{"formula": "KGeTe3", "sg": "P-1", "xc": "DFT (r2SCAN)", "computed maximum gap around the Fermi energy [eV]": 0.937, "computed E_gap (HOMO-LUMO) [eV]": 0.937}
{"formula": "NaSrBi", "sg": "P-62m", "xc": "LAK", "remark": "doubtful: it includes the strain energy of another functional's geometry", "E_f [eV/atom]": -0.77}
{"formula": "blue gold (AuIn2)", "case": "hafnium replacing indium, dopant: Hf, 12.5%", "xc": "OFR2", "mean density of states in a window of roughly ±0.4 eV centred on EF [states/eV per atom]": 0.407}
{"formula": "TaMnIrRh", "sg": "I-4m2", "xc": "DFT-PBEsol", "lattice parameter a [Å]": 3.907, "c lattice constant [Å]": 7.441}
{"formula": "La2NiPtO6", "sg": "C2/m", "case": "Cu substituting for Ni, 1 in 4", "xc": "r²SCANh", "remark": "not the ground state; doubtful", "computed maximum gap around the Fermi energy [eV]": 1.467}
{"formula": "CaAg4ZnGa2", "sg": "R-3m", "case": "(10-10) facet, 5.1 Å thick film", "xc": "DFT-PBEsol", "remark": "doubtful", "mean density of states in a window of roughly ±0.2 eV centred on EF [states/eV per atom]": 0.393}
{"formula": "HfTaSe", "sg": "P4/nmm", "case": "tungsten replacing tantalum, on 1 of 8 sublattice sites", "xc": "r²SCAN+D3(BJ)-ATM", "substitutional energy [eV]": 0.18}
{"formula": "TiGa2", "sg": "I41/amd", "xc": "DFT (r2SCAN)", "volume [A^3/atom]": 15.4}
{"formula": "Mg2InN", "sg": "R-3m", "case": "(11-20) facet, 9.6 Å thick film", "xc": "hybrid DFT (HSE06)", "remark": "doubtful: it includes the strain energy of another functional's geometry", "surface energy [J/m2]": 1.21}
{"formula": "SrPt3Al2", "sg": "P6/mmm", "xc": "DFT (r2SCAN)", "mean density of states in a window of roughly ±0.4 eV centred on EF [states/eV per atom]": 0.283}
{"formula": "TaCoTe2", "sg": "P21/c", "xc": "BEEF-vdW", "mean density of states in a window of roughly ±0.4 eV centred on EF [states/eV per atom]": 0.723}
{"formula": "Mg5Rh6Cu", "sg": "C2/m", "case": "Au substituting for Rh (next to 2 Cu, 6 Mg and 6 Rh), 1 in 12", "xc": "DFT (LDA)", "mean density of states in a window of roughly ±0.4 eV centred on EF [states/eV per atom]": 0.808}
{"formula": "potassium tantalum oxide", "sg": "C2/m", "case": "titanium replacing tantalum (5-fold site), dopant: Ti, 12.5%", "measured": "undoped KTaO3 (perovskite): band gap = 3.5 eV (indirect)", "xc": "RS-DDH", "computed maximum gap around the Fermi energy [eV]": 4.064, "net μ_spin per cell [Bohr magnetons]": 1, "maximum atom-resolved spin moment [Bohr magnetons]": 0.299}
{"formula": "MnRu2Sb", "sg": "Fm-3m", "measured": "ordered moment = 4.4 μB (for Mn, neutron diffraction)", "xc": "DFT (r2SCAN)", "mean density of states in a window of roughly ±0.4 eV centred on EF [states/eV per atom]": 0.541, "spin polarization near the Fermi level [%]": 82.43, "maximum atom-resolved spin moment [Bohr magnetons]": 3.781}
{"formula": "SrBi2O6", "sg": "P-31m", "case": "niobium replacing bismuth, dopant: Nb, 25%", "measured": "undoped SrBi2O6 (P-31m): optical gap = 1.93 eV (diffuse reflectance)", "xc": "hybrid DFT (HSE06)", "computed maximum gap around the Fermi energy [eV]": 2.831, "computed E_gap (HOMO-LUMO) [eV]": 2.831}
{"formula": "TiV3Ru2Si4", "sg": "Amm2", "xc": "DFT-PBEsol", "remark": "doubtful: the cell and its end members may not have kept one structure", "E_mix (ref. Ti2RuSi2 and V2RuSi2, both P4/mbm) [meV atom⁻¹]": 12.07}